Calculated properties

Q: What does r2SCAN+rVV10 give for CsLiNbCl<sub>6</sub> [P-31c]?
A: The cell volume per atom is 30.8 Å³ per atom.

Task: estimate the r2SCAN result for Hf3Nb2B6 [Cmmm].
Answer: cell volume per atom 11.5 Å³ per atom

Q: What does r2SCAN give for Sr<sub>2</sub>MgPt<sub>3</sub>Ge<sub>4</sub> [P-4m2]?
A: The cell volume per atom is 20.2 Å³ per atom.

Q: What does r2SCAN+U+rVV10 give for Rb<sub>3</sub>NaFe<sub>2</sub>Cl<sub>8</sub> [C2/m]?
A: The cell volume per atom is 29.0 Å³ per atom.

Task: estimate the r2SCAN+rVV10 result for Cs<sub>3</sub>La<sub>2</sub>AcS<sub>6</sub> [C2/m].
Answer: cell volume per atom 33.0 Å³ per atom

Q: What does r2SCAN give for FeRu6Al5 [Cmmm]?
A: The cell volume per atom is 13.2 Å³ per atom.

Task: estimate the r2SCAN+rVV10 result for NaTlTiCl6 [P312].
Answer: cell volume per atom 28.1 Å³ per atom

Q: What does r2SCAN give for Y<sub>3</sub>Mg<sub>3</sub>C [Fd-3m]?
A: The cell volume per atom is 23.3 Å³ per atom.

Task: estimate the r2SCAN result for Y2Ni2Ge [C2/c].
Answer: cell volume per atom 18.1 Å³ per atom

Task: estimate the r2SCAN+rVV10 result for KCuAuBr<sub>6</sub> [P1].
Answer: cell volume per atom 31.3 Å³ per atom

Task: estimate the r2SCAN+U+rVV10 result for Ni(AsF6)2 [P-1].
Answer: cell volume per atom 11.6 Å³ per atom

Q: What does r2SCAN give for SrSO<sub>3</sub> [P2<sub>1</sub>/m]?
A: The cell volume per atom is 14.1 Å³ per atom.

Q: What does r2SCAN give for NaPrP2S6 [P21/c]?
A: The cell volume per atom is 22.9 Å³ per atom.
Experiment gives it a volume of 22.27 Å³/atom (298 K, diffraction).

Task: estimate the r2SCAN result for Mg<sub>2</sub>PtAl<sub>3</sub> [P6<sub>3</sub>/mmc].
Answer: cell volume per atom 16.9 Å³ per atom

Task: estimate the r2SCAN+rVV10 result for CsSnAs [C2/m].
Answer: cell volume per atom 33.9 Å³ per atom

Q: What does r2SCAN+U+rVV10 give for K<sub>2</sub>InTiBr<sub>6</sub> [P-1]?
A: The cell volume per atom is 33.2 Å³ per atom.

Q: What does r2SCAN give for AgZn<sub>2</sub>Ga<sub>3</sub> [Fddd]?
A: The cell volume per atom is 16.8 Å³ per atom.

Task: estimate the r2SCAN+U result for NaPu2Cl8 [P-1].
Answer: cell volume per atom 28.9 Å³ per atom

Q: What does r2SCAN give for Ta<sub>7</sub>Mo [R-3m]?
A: The cell volume per atom is 17.7 Å³ per atom.

Task: estimate the r2SCAN result for YPt<sub>2</sub>O<sub>6</sub> [P-31m].
Answer: cell volume per atom 12.5 Å³ per atom

Q: What does r2SCAN give for Gd<sub>2</sub>ReO<sub>5</sub> [I4/m]?
A: The cell volume per atom is 13.6 Å³ per atom.
Measurements on Gd2ReO5 (P4/n) find a volume of 13.13 Å³/atom (diffraction).

Task: estimate the r2SCAN result for CaRh<sub>2</sub>Sb<sub>2</sub> [C2/m].
Answer: cell volume per atom 22.0 Å³ per atom

Task: estimate the r2SCAN result for TiTaNb<sub>2</sub> [F-43m].
Answer: cell volume per atom 17.9 Å³ per atom

Task: estimate the r2SCAN+U result for green phase BaTm<sub>2</sub>CuO<sub>5</sub>.
Answer: cell volume per atom 13.2 Å³ per atom
In the lab, it shows a volume of 13.28 Å³/atom (diffraction).

Q: What does r2SCAN give for CaMn<sub>2</sub>Si<sub>2</sub> [I4/mmm]?
A: The cell volume per atom is 17.6 Å³ per atom.

Q: What does r2SCAN+rVV10 give for InTe [C2/m]?
A: The cell volume per atom is 32.2 Å³ per atom.
When InTe (Fm-3m) is measured, the volume is 29.22 Å³/atom (diffraction).

Q: What does r2SCAN give for BaSrZn [P4/mmm]?
A: The cell volume per atom is 40.7 Å³ per atom.

Q: What does r2SCAN give for Sc<sub>2</sub>GaTe [Cmcm]?
A: The cell volume per atom is 22.6 Å³ per atom.

Task: estimate the r2SCAN result for Ag<sub>5</sub>Au<sub>2</sub> [C2/c].
Answer: cell volume per atom 17.4 Å³ per atom

Task: estimate the r2SCAN result for Zr<sub>4</sub>Co<sub>3</sub>Al<sub>16</sub> [P4/mmm].
Answer: cell volume per atom 16.1 Å³ per atom

Q: What does r2SCAN give for CdBeSe<sub>2</sub> [Cm]?
A: The cell volume per atom is 22.3 Å³ per atom.

Task: estimate the r2SCAN result for TiNbAs [Pmmn].
Answer: cell volume per atom 16.8 Å³ per atom